Calculated properties

[DFT (PBEsol)] GaSBr, sheet, +1% biaxial strain in its plane (remark: doubtful): lowest optical phonon at the zone centre (negative if imaginary) = -31.09 cm⁻¹
[rigid-ion Morse (force field)] orthorhombic Zr2SrBaO6 [Amm2, no. 38] (remark: doubtful; without LO-TO splitting): highest zone-center phonon frequency = 871 cm⁻¹
[PET-MAD-S 1.6 (machine-learned potential)] monoclinic NbAsP [Cm, no. 8]: volume = 17.2 Å³ per atom
[DFT (PBE)] orthorhombic ZrTiS3O [Amm2, no. 38]: volume = 18.5 Å³ per atom
[DFT (PBEsol)] triclinic ordered BaSi1.5Ge0.5 [P-1, no. 2]: density of states within about 0.4 eV of the Fermi level = 0.340 states/eV per atom, energy relative to the Imm2 order = -3.605 meV/atom
[DFT (PBEsol)] Hf3Zr3Ti2O16 [C2]: hole mass (harmonic mean over directions) = 3.284 m_e
[DFT (PBEsol)] HfTi2N3 [C2/m] (remark: doubtful: it includes the strain energy of another functional's geometry): energy relative to the P2/m order = -2.999 meV/atom
[SevenNet-0 (machine-learned potential)] rhombohedral PbEuS2 [R-3m, no. 166]: volume = 26.9 Å³ per atom
[WC] cubic TiMg4SiO8 [F-43m, no. 216]: calculated smallest direct gap = 4.601 eV
[PET-OMat-S (machine-learned potential)] PdPt2Ni [Pmmm], -1.2% uniaxial strain along [010]: energy relative to the unstrained cell = 0.629 meV/atom, uniaxial stress, positive in tension = -1.175 GPa
[DFT (PBEsol)] hexagonal GeSi2C3 [P63mc, no. 186]: bulk modulus = 210 GPa
[DFT (PBEsol)] rhombohedral ordered ZnS0.5Se0.5 [R3m, no. 160], at a pressure of 1 GPa: lattice constant a = 3.865 Å, lattice constant c = 18.96 Å, density = 4.909 g/cm³, mean distance to the nearest neighbour = 2.338 Å, shortest distance from Zn to its first shell of neighbours = 2.306 Å, longest distance from Zn to its first shell of neighbours = 2.428 Å
[SCAN] cubic cesium copper trichloride [Pm-3m, no. 221]: density of states within about 0.2 eV of the Fermi level = 0.333 states/eV per atom, shear modulus (Hill average) = 23.85 GPa, Young's modulus (Hill average) = 60.36 GPa, elastic constant C11 = 67.23 GPa, elastic constant C12 = 30.63 GPa, elastic constant C44 = 28.49 GPa
[DFT (PBE)] rhombohedral Nb5C2N3 [R-3m, no. 166]: elastic constant C44 = 172.8 GPa
[DFT (PBE)] tetragonal ZnCd2MgTe4 [I-4, no. 82], -0.5% isotropic strain within the (001) plane: volume = 33.9 Å³ per atom
[DFT (PBE)] orthorhombic HgCuSBr [Pmma, no. 51]: volume = 25.2 Å³ per atom [experimental value: volume = 23.77 Å³/atom (diffraction)]
[LAK] HfSnGeSi3N8 [Pm] (remark: doubtful): hole mass (harmonic mean over directions) = 1.671 m_e
[GFN1-xTB (tight binding)] zinc-blende InAs [F-43m], -3% biaxial strain in the (001) plane: lowest optical phonon at the zone centre (negative if imaginary) = 232.8 cm⁻¹
[DFT (PBEsol)] cubic cerium hexaboride [Pm-3m, no. 221]: volume = 9.8 Å³ per atom [experimental value: volume = 10.14 Å³/atom (298 K, diffraction)]
[DFT (PBEsol)] orthorhombic AgCoRhNb [Pmmm, no. 47], +3% (001) biaxial strain, out-of-plane dimension fixed: density of states within about 0.2 eV of the Fermi level = 0.290 states/eV per atom, mean Fermi velocity = 3.496 10⁵ m/s, energy relative to the unstrained cell = 36.38 meV/atom, mean in-plane stress, positive in tension = 13.19 GPa
[SevenNet-0 (machine-learned potential)] LuGaAl2O6 [R3]: shear modulus (Hill average) = 83.73 GPa, Young's modulus (Hill average) = 217.5 GPa, elastic constant C11 = 335.6 GPa, elastic constant C12 = 152.9 GPa, elastic constant C13 = 98.96 GPa, elastic constant C33 = 271.9 GPa
[WC] CdAlTlTe4 [I-4] (remark: doubtful: it includes the strain energy of another functional's geometry): formation energy = -0.27 eV per atom
[DFT (PBE)] HfO2, sheet (remark: doubtful): mean electron effective mass = 1.03 electron masses
[PBE+D3(BJ)] TaWSe4 [C2/m], +1.5% biaxial strain in the (100) plane (remark: doubtful): density of states within about 0.4 eV of the Fermi level = 0.452 states/eV per atom
[WC] monoclinic Ru2Cu3NaS6 [C2/m, no. 12]: volume = 19.1 Å³ per atom
[r2SCAN meta-GGA] InAl2N3 [Cmc21], -2% biaxial strain in the (001) plane: volume = 11.5 Å³ per atom
[DFT (PBEsol)] monoclinic Al3GaZn2O8 [Cm, no. 8], +1.6% isotropic strain within the (100) plane: energy relative to the unstrained cell = 5.753 meV/atom, mean in-plane stress, positive in tension = 5.859 GPa
[SCAN] NiAs-type platinum monobismuthide: mean Fermi velocity = 9.366 10⁵ m/s
[r2SCAN meta-GGA] orthorhombic AlFeSr2O5 [Ima2, no. 46]: largest spin moment on one atom = 4.010 μB
[B3LYP] trigonal HgCdSeTe [P3m1, no. 156]: calculated band gap = 0.00 eV
[DFT (PBEsol)] L10 PtCo [P4/mmm, no. 123], antiferromagnetic order between adjacent (001) planes: density of states within about 0.4 eV of the Fermi level = 1.357 states/eV per atom, largest spin moment on one atom = 1.917 μB [experimental value: PtCo (P4/mmm): ordered moment = 1.7 μB (for Co, on a powder)]
[PET-OMat-S (machine-learned potential)] orthorhombic Ni2IrTiSi8 [Cmmm, no. 65]: shear modulus (Hill average) = 60.62 GPa, Young's modulus (Hill average) = 158.9 GPa